At the GW (G0W0 from HSE06) level, Ag2CaS2 (P-3m1, trigonal) (at p = 10 GPa) shows a calculated smallest valence-to-conduction band gap at the same k-point of 2.279 eV and a median ħω of optical transitions of 6.882 eV.
At the PET-MAD-S 1.6 (machine-learned potential) level, GaInB2As4 (Cm, monoclinic) (at p = 2.5 GPa) shows a volume per atom of 18.3 Å³/atom.
According to HSE06, AlAgSTe (I212121, orthorhombic) has an average electron effective mass of 0.22 m0.
According to evGW@r2SCAN, C2H4N2S2 (P21/c, monoclinic) (at p = 2 GPa) has a calculated energy gap of 4.69 eV.
At the HSE06 level, Zn2Pt2La (P4/mmm, tetragonal) shows a density of states within about 0.2 eV of the Fermi energy of 0.374 states/eV per atom.
At the HSE06 level, gamma-titanium aluminide (P4/mmm, tetragonal) (+0.5% axial strain in the [001] direction) shows a density of states within about 0.2 eV of the Fermi energy of 0.552 states/eV per atom, an average electron speed at the Fermi level of 5.433 10⁵ m/s, a total energy per atom referenced to zero strain of 0.247 meV atom⁻¹ and a stress along the uniaxial loading direction (positive for tension) of 0.934 GPa.
At the TASK level, TlHF2 (P63/mmc) shows a hole conductivity effective mass (directional harmonic mean) of 3.388 m0.
According to MACE-MPA-0 (machine-learned potential), Al3GaN3Sb (Cm, monoclinic) (remark: doubtful: it relaxed to a cell whose proportions differ from the given one's by over 8%) has a volume per atom of 16.6 Å³/atom.
According to PBEsol, Ag2AuSb4 (C2/m, monoclinic) (remark: without LO-TO splitting) has a highest-frequency Γ mode without LO–TO splitting of 139 cm-1.
According to rVV10, C8H7BrO2 (P-1, triclinic) (-2% equibiaxial strain in (001)) (remark: doubtful) has a hole conductivity effective mass (directional harmonic mean) of 2.531 m0.
At the r2SCAN level, ordered V3Te0.5Se0.5 (P3, trigonal) (at p = 3 GPa) shows a volume per atom of 13.6 Å³/atom.
At the PET-MAD-S 1.6 (machine-learned potential) level, Cd2NaCsSb2 (P-3m1, trigonal) (-3% axial strain in the [1-100] direction) shows a total energy per atom referenced to zero strain of 4.129 meV atom⁻¹ and a stress along the uniaxial loading direction (positive for tension) of -1.419 GPa.
At the HSE06+D3(BJ) level, TiP4 (Cmmm, orthorhombic) shows a density of states within about 0.4 eV of the Fermi energy of 0.309 states/eV per atom, a G_VRH of 88.05 GPa, an isotropic Young's modulus in the Voigt–Reuss–Hill (VRH) scheme of 214.7 GPa, a highest Γ-point phonon frequency of the simulation cell of 472.0 cm-1 and a ν_VRH of 0.220.
At the rev-vdW-DF2 level, indium monosulfide (InS) (P63/mmc, hexagonal) shows a ρ_calc of 4.559 g cm⁻³, a mean nearest-neighbour distance of 2.543 Å, a lattice parameter a of 3.893 Å, a cell parameter along the c axis of 16.31 Å and an average distance from the In site to its 4 nearest neighbors of 2.609 Å. Measurements on InS (orthorhombic, Pnnm) find a density of 5.2 g/cm³ (298 K).
At the PET-OMat-S (machine-learned potential) level, SnPtBa (P213, cubic) shows a longitudinal sound speed in the polycrystalline material of 3.003 km/s, a transverse wave speed c_T in a polycrystalline solid of 1.333 km/s and a Θ_D (elastic) of 141.9 K.
At the LDA level, Mo4NbAl3 (P4/mmm, tetragonal) (-1.5% biaxial (100) strain at constant perpendicular cell length) shows a density of states within about 0.2 eV of the Fermi energy of 0.589 states/eV per atom.
At the r2SCAN level, ordered RbTe0.75Se0.25 (Pm, monoclinic) shows a volume per atom of 38.9 Å³/atom.
At the r2SCAN level, KCsTeF6 (P312, trigonal) (shear strain of +2.4% between the [0001] and [11-20] directions) shows an E_onset (α = 10 μm⁻¹) of 4.652 eV, a reflectivity R(λ = 589 nm) of 4.683 %, an index of refraction n for 589 nm light of 1.552, an optical constant k at λ = 589 nm of 0.000, an index of refraction n for 193 nm light of 1.345 and an optical constant k at λ = 193 nm of 0.001.
According to r2SCAN, hexagonal chromium disilicide (+1.5% biaxial (0001) strain at constant perpendicular cell length) has a total energy per atom referenced to zero strain of 8.157 meV atom⁻¹ and an average in-plane stress (σ_xx + σ_yy)/2 (tensile > 0) of 7.230 GPa.
According to r2SCAN+rVV10, TlAuSe (P4/nmm) has a G_VRH of 8.34 GPa, an isotropic Young's modulus in the Voigt–Reuss–Hill (VRH) scheme of 23.40 GPa, a stiffness matrix element C11 of 54.11 GPa, a stiffness matrix element C12 of 27.98 GPa, a stiffness matrix element C13 of 38.25 GPa and a stiffness matrix element C33 of 48.26 GPa.
At the LDA level, RhAuMnHf (F-43m, cubic) (in the unit cell of HfMnIrRh) shows a density of states within about 0.2 eV of the Fermi energy of 0.778 states/eV per atom, an average electron speed at the Fermi level of 4.914 10⁵ m/s, a spin polarization ratio near the Fermi energy of -22.77 % and a maximum local spin moment of 3.602 μ_B.
At the r2SCAN level, Re2Ta2STe7 (P3m1, trigonal) (remark: doubtful: it includes the strain energy of another functional's geometry) shows a formation enthalpy of -0.21 eV/atom.
According to TPSS, In4AgY5 (P4/mmm, tetragonal) has a density of states within about 0.2 eV of the Fermi energy of 0.731 states/eV per atom.
According to PBEsol, lutetium monotelluride (LuTe) (P-6m2, hexagonal) (in the unit cell of HfTe) has a density of states within about 0.2 eV of the Fermi energy of 0.890 states/eV per atom and an average electron speed at the Fermi level of 4.033 10⁵ m/s.
According to r2SCAN, CrWZrC (P-6m2, hexagonal) has a density of states within about 0.2 eV of the Fermi energy of 0.965 states/eV per atom.
At the PBEsol level, HfLaNO2 (I212121, orthorhombic) (at p = 2.5 GPa) shows a calculated smallest valence-to-conduction band gap at the same k-point of 2.648 eV. Experiment gives HfLaNO2 (Pnma) at ambient pressure a band gap of 3.35 eV.
At the LDA level, Co4Sc5Sb (P4/mmm, tetragonal) (FM) (remark: doubtful: it includes the strain energy of another functional's geometry) shows a formation enthalpy of -0.43 eV/atom.
At the LDA level, SnInCu2 (Pmmn, orthorhombic) (initially P21/m) (remark: doubtful: it includes the strain energy of another functional's geometry) shows a formation enthalpy of 0.07 eV/atom.
According to HSE06, Sc2MgGeN4 (I-42m, tetragonal) (uniaxial [100] strain of -1.5%, laterally clamped) has a calculated smallest valence-to-conduction band gap at the same k-point of 4.389 eV, a total energy per atom referenced to zero strain of 1.935 meV atom⁻¹ and a stress along the uniaxial loading direction (positive for tension) of -3.007 GPa.
According to PET-MAD-S 1.6 (machine-learned potential), AgTl2Sb (Amm2, orthorhombic) has an incompressibility of 26 GPa.
According to r2SCAN, MoRu3N2 (P3m1, trigonal) (in the unit cell of Ta3MoN2) (remark: doubtful: a control may not isolate what it is meant to, or may not be quite as described) has a density of states within about 0.2 eV of the Fermi energy of 0.618 states/eV per atom.
At the PBEsol level, 8H-ZnS (P63mc) (-1.2% biaxial strain in the (11-20) plane) shows an average electron effective mass of 0.17 m0. As measured, unstrained ZnS (hexagonal (C6v)) has an electron mass of 0.28 m_e (single crystal).